* SrMn₂Sb₂ in P3̄m1, no. 164, -2% equibiaxial strain in (0001): SevenNet-l3i5 (machine-learned potential) (remark: not the ground state; without LO-TO splitting) highest Γ-point phonon frequency 138 cm^-1
* AgCuPbSiTe₄ in I4̄, no. 82: HSEsol atomic volume 30.6 Å³ per atom
* zinc-blende AlN, uniaxial [111] strain of +1.5%: r2SCAN (remark: without LO-TO splitting) highest Γ-point phonon frequency 662 cm^-1 [measured: AlN (F-43m): highest zone-centre phonon 646 cm⁻¹ (film, infrared spectroscopic ellipsometry)]
* In₂Ga₄PSb₅ in P3m1, no. 156: HISS calculated bandgap energy 0.50 eV